Calculated properties

Calculations on ZrTa₃Si₄ (Pmm2) with DFT (LDA) yield a formation energy of -0.37 eV per atom.

Calculations on TaNbMoP3 (R3) with DFT (PBE) yield a mean atomic volume of 15.5 Å³/atom.

Calculations on sinoite (disilicon dinitride oxide) (+3% biaxial strain in (010), no Poisson relaxation) with PET-OMat-S+D3(BJ) (machine-learned potential) yield an energy difference ΔE with respect to the unstrained lattice of 22.69 meV/atom and an average in-plane stress (tensile positive) of 10.26 GPa.

Calculations on TaNb₃As₂N₂ (Cm) with DFT (PBE) yield a mean atomic volume of 14.4 Å³/atom.

Calculations on wurtzite cadmium selenide (P6₃mc) ([11-20], [1-100] shear strain component = +0.75%) with DFT (PBEsol) yield a softest optical mode frequency at q = 0 (negative if unstable) of 33.32 cm⁻¹.

With DFT (PBE), we obtain for Hf3Zr2NiSn3 (P63/mcm) a mean atomic volume of 20.8 Å³/atom.

Calculations on Mg₂GeO₂S₂ (Cm) (+2.4% biaxial strain in (001), no Poisson relaxation) with DFT (PBEsol) yield an average distance from each atom to its closest neighbor of 2.024 angstrom, a smallest first-neighbour distance of magnesium of 2.110 angstrom and a distance from Mg to its farthest first-shell neighbor of 2.597 angstrom.

Calculations on AlN (aluminum nitride) ((0001)-plane biaxial strain: -1.5%) with DFT (PBE) yield a mean atomic volume of 10.4 Å³/atom. In the lab, unstrained AlN (P63mc) shows a volume of 10.43 Å³/atom (diffraction).